First-principles data

| Crystal | Space group | System | Method | Remark | Result | experimental value |
|---|---|---|---|---|---|---|
| rock-salt CaS | Fm-3m | - | PBE+D3 | - | formation enthalpy -2.3 eV/atom | formation enthalpy = -482 kJ/mol (cubic) |
| thallium monochloride (TlCl) | Pm-3m | - | revPBE | negative for an imaginary frequency, so the structure is unstable in this method; without LO-TO splitting | highest phonon wavenumber at q = 0 (without LO–TO splitting) -37 cm^-1 | zone-centre TO phonon = 63 cm⁻¹ (infrared reflectivity oscillator fit) |
| strontium boride (SrB6) | Pm-3m | - | revPBE | - | volume per atom 11 Å³/atom | - |
| FeGeO6H6 | P1 | - | r²SCAN0 | - | bulk modulus 86 GPa | FeGeO6H6 (tetragonal stottite, P42/n): bulk modulus = 78.4 GPa (single crystal, 300 K, high-pressure single-crystal X-ray diffraction) |
| o-lithium tetrahydridoborate | - | geometry: r2SCAN | RPA | - | formation enthalpy -0.4 eV/atom | formation enthalpy = -190.5 kJ/mol |
| GaTi2N MAX phase | - | - | DFT (r2SCAN) | - | atomization energy per atom 5.57 eV/atom | - |
| gallium bromide (GaBr3) | P21/c | - | r²SCAN-L | - | lattice parameter a 9.001 angstrom; unit-cell parameter b 5.746 angstrom; lattice constant c 11.199 angstrom; β angle 107.79 ° | - |
| YNaTe4O10 | P42/nbc | - | SCAN | - | volume per atom 17 Å³/atom | volume = 16.82 Å³/atom (298 K, diffraction) |
| orthorhombic silicon monophosphide | Cmc21 | - | optB88-vdW | - | formation enthalpy -0.2 eV/atom | formation enthalpy = -61.9 kJ/mol (298 K) |
| calcium metagermanate perovskite | Pnma | - | optB88-vdW | - | volume per atom 11 Å³/atom | volume = 10.32 Å³/atom (diffraction) |
| cementite (Fe3C) | Pnma | - | r²SCAN+D3 | - | formation enthalpy 0.1 eV/atom | formation enthalpy = 5.8 kcal/mol (α, 298 K) |
| CdCs2Ge3Se8 | P212121 | - | rVV10 | - | formation enthalpy -0.6 eV/atom | - |